Within HSE06+D3, C8H8Br4 (space group #14) (+0.75% isotropic strain within the (001) plane) is found to have an average volume per atom of 14.0 Å3/atom. When unstrained C8H8Br4 (P21/c) is measured, the volume is 13.40 Å³/atom (173 K, diffraction).
CCr (space group #225) was studied in GGA-PBEsol, where its average volume per atom equals 8.2 Å3/atom.